Computed values

We ran PW91 on Ti2SiGe (Pmma, No. 51) and found that its D(E) averaged from about 0.2 eV below to about 0.2 eV above E_F is 0.460 states/eV per atom.
We ran PBE+U on rutile NiF2 (P42/mnm) and found that its volume is 11.3 A^3/atom. As measured, it has a volume of 11.11 Å³/atom (diffraction).
We ran DFT-PBEsol on Mn3Cu3HgAl5 (P4mm, No. 99) and found that its volume is 13.3 A^3/atom.
When rutile GeO2 (P42/mnm) (started as Pnnm) is calculated with DFT-PBE, the energy relative to the rutile phase is 0.000 meV atom⁻¹.
When a sheet of gold(I) iodide (AuI) is calculated with PBE0@PBE, the computed band gap is 3.72 eV.
We ran CHGNet 0.3.0 (machine-learned potential) on LiMg7 (P-6m2, No. 187) (+1% biaxial strain in the (0001) plane) and found that its lowest zone-center optical phonon frequency (negative if imaginary) is 73.36 1/cm.
When In5P3As2 (R3m, No. 160) (at 1.5 GPa) is calculated with PW91, the volume is 27.4 A^3/atom.
We ran PET-MAD-S 1.6 (machine-learned potential) on Zn2Cd2SeTe3 (R3m, No. 160) and found that its ΔH_f is -0.63 eV atom⁻¹.